Computed values

Mo2Se6W (P-6m2), biaxially strained by +3% in the (0001) plane, cell otherwise fixed / DD-r2SCANH / computed smallest direct gap 1.562 eV
GeHgLi2S2Se2 (Fmm2), under biaxial strain of -2% in the (001) plane / G0W0+BSE / refractive index at 589 nm with excitons 2.598
SO2 (I41/amd) / LDA (remark: doubtful: it includes the strain energy of another functional's geometry) / formation energy -0.39 eV per atom
Rh4CuAl3 (R-3m) / SevenNet-l3i5 (machine-learned potential) / formation energy -0.89 eV per atom
AgCuTi (P6/mmm) / PBEsol / density of states within about 0.4 eV of the Fermi level 0.741 states/eV per atom
ordered Si0.5Ge0.125Sn0.375 (P3m1), under biaxial strain of -1.6% in the (0001) plane / WC / density of states within about 0.2 eV of the Fermi level 0.028 states/eV per atom
BiGaHf2Ni2 (P-4m2) / HSE06 / computed band gap 0.38 eV
ordered YZrSe1.5S1.5 (Pm) / r2SCAN+SOC / formation energy -1.91 eV per atom
ordered La2GeS0.5Se0.5 (Imma), Imma ordering, 46% unlike pairs / r²SCAN / density 5.735 g/cm³ / mean distance to the nearest neighbour 3.065 Å / lattice constant a 8.726 Å / lattice constant b 8.730 Å / lattice constant c 12.34 Å
CoRuSc4 (I422), at p = 4 GPa / HSE06 / volume 18.5 Å³ per atom
ordered Cd0.25Hg0.75Se (R3m) / PET-MAD-S 1.6+D3(BJ) (machine-learned potential) / bulk modulus 49 GPa
Mn2NiPdPt2 (P4mm) / SCAN+rVV10 / magnetic moment 1.71 μB per atom
CuSn4 (P3_121) / r²SCAN / elastic constant C33 74.91 GPa / elastic constant C44 11.29 GPa / Poisson's ratio (Hill average) 0.403 / longitudinal speed of sound in a polycrystal 2.995 km/s / transverse speed of sound in a polycrystal 1.210 km/s / elastic Debye temperature 140.5 K
FeN (F-43m), at the lattice parameters of ZnN / r²SCAN / magnetic moment 1.92 μB per atom
C2H12Ga2N2 (P2_1/c), at p = 2 GPa / HSE12s / computed smallest direct gap 5.994 eV
Bi2OS2 (P4/nmm), at p = 2 GPa / HSE12s / computed band gap 1.20 eV; vs measured: Bi2OS2 (P4/nmm): optical gap 0.99 eV (from a Tauc plot that assumes a direct transition, at an unstated temperature, by diffuse reflectance, on a powder)